Calculations on rubidium dichloroiodide in P6_3/mmc, no. 194 with HSE06 hybrid DFT yield a mean atomic volume of 48 Å^3/atom.

With MACE-MPA-0 (machine-learned potential), we obtain for Ca2Hf3O8 (calcium hafnium oxide) in C2/m, no. 12 a mean atomic volume of 14 Å^3/atom.

Calculations on Bi2Pt in Fm-3m with DFT-LDA yield a mean atomic volume of 25 Å^3/atom. In experiments on Bi2Pt (Pa-3), the volume is 25.08 Å³/atom (diffraction).

With BEEF-vdW, we obtain for SrCaPd2Au8 in Imm2 a mean atomic volume of 22 Å^3/atom.